Calculated properties

DFT-PBEsol run on pyrope (Mg₃Al₂Si₃O₁₂) finished: lattice constant a = 11.475 Å; vs expt.: a = 11.454 Å (garnet, synthetic, anhydrous)
vdW-DF2 run on roquesite (copper indium disulfide) finished: lattice constant a = 5.745 Å, lattice constant c = 11.572 Å; vs expt.: a = 5.51 Å (chalcopyrite)
revPBE+D3 run on AlB2-type yttrium diboride (space group #191) finished: lattice constant a = 3.253 Å, lattice constant c = 3.825 Å; vs expt.: a = 3.29, c = 3.835 Å (diffraction)
BLYP run on rock-salt europium monoselenide finished: lattice constant a = 6.256 Å; vs expt.: a = 6.191 Å (298 K)
r2SCAN-L run on NaSmP₂S₆ (space group #14) finished: lattice constant a = 11.696 Å, lattice constant b = 7.341 Å, lattice constant c = 11.096 Å, cell angle β = 111.86 degrees
r2SCAN+D4 run on layered perovskite strontium pyroniobate (space group #36) finished: lattice constant a = 3.957 Å, lattice constant b = 26.759 Å, lattice constant c = 5.721 Å; vs expt.: a = 3.933, b = 26.726, c = 5.683 Å (diffraction, on the paper's own axes)
BLYP run on C15 HfMo₂ finished: lattice constant a = 7.661 Å; vs expt.: a = 7.56 Å (C15 Cu2Mg type)
DFT-PBEsol run on FeB-type zirconium monosilicide finished: lattice constant a = 6.949 Å, lattice constant c = 5.280 Å; vs expt.: a = 6.968, b = 3.778, c = 5.291 Å (diffraction, on the paper's own axes)
DFT-PBE run on CsCl-type LuPd (space group Pm-3m) finished: lattice constant a = 3.450 Å; vs expt.: a = 3.415 Å (CsCl type)
HSE06+D3 run on aragonite calcium carbonate finished: lattice constant a = 5.675 Å, lattice constant b = 4.930 Å, lattice constant c = 7.888 Å; vs expt.: a = 7.158, b = 8.476, c = 4.129 Å (diffraction, on the paper's own axes)
DFT-HSE06 run on alpha-zinc orthosilicate finished: lattice constant a = 13.986 Å, lattice constant c = 9.322 Å; vs expt.: a = 13.94, c = 9.3 Å (willemite, 298 K)
rVV10 run on caesium silver bismuth chloride double perovskite finished: lattice constant a = 10.818 Å; vs expt.: a = 10.793 Å (cubic double perovskite, single crystal, 298 K, single-crystal X-ray diffraction)
vdW-DF-cx run on A15 vanadium-gallium finished: lattice constant a = 4.729 Å; vs expt.: a = 4.816 Å (A15)
BEEF-vdW run on CsHoZnTe3 (space group Cmcm) finished: lattice constant a = 4.460 Å, lattice constant b = 17.403 Å, lattice constant c = 11.773 Å; vs expt.: a = 4.376, b = 16.721, c = 11.582 Å (153 K, X-ray diffraction, on the paper's own axes)
revTPSS run on B20 RuGe (space group #198) finished: lattice constant a = 4.821 Å; vs expt.: a = 4.846 Å (FeSi type, x-ray diffraction)
PBE+D3 run on rhombohedral cesium trichlorogermanate (space group #160) finished: lattice constant a = 7.583 Å, lattice constant c = 9.400 Å
HSE06+D3 run on orthorhombic dibarium silicate (space group #62) finished: lattice constant a = 7.436 Å, lattice constant b = 5.725 Å, lattice constant c = 10.125 Å; vs expt.: a = 7.507, b = 5.811, c = 10.22 Å (powder XRD, on the paper's own axes)
BLYP run on Tl2CeP2S7 (space group P21/c) (remark: it relaxed far from the starting structure) finished: lattice constant a = 10.254 Å, lattice constant b = 6.941 Å, lattice constant c = 23.463 Å, cell angle β = 111.84 degrees
DFT (LDA) run on orthorhombic calcium dichloride (space group #58) finished: lattice constant a = 6.025 Å, lattice constant b = 6.306 Å, lattice constant c = 4.047 Å; vs expt.: a = 6.261, b = 6.429, c = 4.167 Å (298 K, X-ray powder diffraction, on the paper's own axes)
r2SCAN+rVV10 run on K₄Si₂₃ clathrate finished: lattice constant a = 10.273 Å; vs expt.: a = 10.3 Å (diffraction)
DFT (LDA) run on rubidium copper zirconium sulfide RbCuZrS₃ (space group #63) finished: lattice constant a = 3.679 Å, lattice constant b = 14.241 Å, lattice constant c = 9.610 Å; vs expt.: a = 3.76 Å (single crystal, 293 K, single-crystal X-ray diffraction, on the paper's own axes)
vdW-DF-cx run on iron(II) sulphate (FeSO₄) (space group #62) finished: lattice constant a = 8.729 Å, lattice constant b = 6.716 Å, lattice constant c = 4.798 Å; vs expt.: a = 8.704, b = 6.801, c = 4.787 Å (293 K, diffraction, on the paper's own axes)
DFT-PBEsol run on La-Ir compound LaIr₃ (space group #166) finished: lattice constant a = 5.342 Å, lattice constant c = 26.383 Å; vs expt.: a = 5.32, c = 26.34 Å (rhombohedral PuNi3 type, hexagonal setting, diffraction)
optB88-vdW run on brownmillerite Sr₂Co₂O₅ (space group #46) finished: lattice constant a = 16.276 Å, lattice constant b = 5.412 Å, lattice constant c = 5.339 Å; vs expt.: a = 5.47, b = 5.574, c = 15.745 Å (brownmillerite, on the paper's own axes)
DFT-PBEsol run on LiF (space group Fm-3m) finished: lattice constant a = 4.007 Å; vs expt.: a = 4.02 Å (X-ray diffraction)
DFT (LDA) run on dolomite calcium magnesium dicarbonate (space group #148) finished: lattice constant a = 4.761 Å, lattice constant c = 15.506 Å; vs expt.: a = 4.803, c = 15.984 Å (dolomite)
DFT-r2SCAN run on beta-cobalt monoaluminide finished: lattice constant a = 2.834 Å; vs expt.: a = 2.86 Å
DFT-PBEsol run on Y-124 (Ba₂YCu₄O₈) (space group #65) finished: lattice constant a = 3.836 Å, lattice constant b = 26.833 Å, lattice constant c = 3.832 Å; vs expt.: a = 3.869, b = 27.201, c = 3.839 Å (diffraction, on the paper's own axes)
rev-vdW-DF2 run on Cs2HgCl4 (space group Pnma) finished: lattice constant a = 9.907 Å, lattice constant b = 7.482 Å, lattice constant c = 13.242 Å; vs expt.: a = 9.814, b = 7.602, c = 13.42 Å (295 K, diffraction, on the paper's own axes)
revPBE run on bcc elemental barium finished: lattice constant a = 5.118 Å; vs expt.: a = 5.015 Å (bcc)
MS2 run on Sm₂Ti₂O₅S₂ (space group #139) finished: lattice constant a = 3.812 Å, lattice constant c = 22.969 Å; vs expt.: a = 3.819, c = 22.964 Å (diffraction)
DFT-PBE run on CsSmGeSe₄ (space group #19) finished: lattice constant a = 6.873 Å, lattice constant b = 7.180 Å, lattice constant c = 18.824 Å; vs expt.: a = 6.707, b = 7.067, c = 18.334 Å (298 K, diffraction, on the paper's own axes)